Simulation summary

Crystal; Symmetry; System; Method; Result; experiment
bcc Fe(111); No. 229; 12.1 Å thick; DFT (PBEsol); surface energy 3.2 J/m2; Fe (δ, Im-3m): mean surface energy = 2.08 J/m² (at the melting point)
hR3-CaSi2; -; Sb(Si), doped with 6.25% antimony and biaxially strained by -1.2% in the (0001) plane; DFT (PBE); density of states within about 0.4 eV of the Fermi level 0.277 states/eV per atom; -
Ge2Bi2Te5; No. 8; -; PET-OMAD-S (machine-learned potential); formation energy -0.1 eV/atom; Ge2Bi2Te5 (P-3m1): formation enthalpy = -210 kJ/mol (powder, 298 K, EMF of concentration cells)
ordered In0.625Ga0.375N; No. 81; Ge(Ga) (site 2 of 2), 1 of 6 replaced; DFT-LDA; calculated gap between filled and empty levels 0.000 eV; -